DFT results

With PBEsol, we obtain for ZrIr (Pnma) a bulk modulus K of 191 GPa.
Calculations on GdCrO3 (Pnma) with BEEF-vdW yield a cell volume per atom of 11.5 Å³/atom. Measurements on it find a volume of 11.13 Å³/atom (diffraction).
With HSE06, we obtain for MgAlAsTe (Pca21) a net magnetic moment μ of 0.00 Bohr magnetons per atom.
With r²SCAN, we obtain for Ta2OsAu (P4/nmm) a cell volume per atom of 16.9 Å³/atom.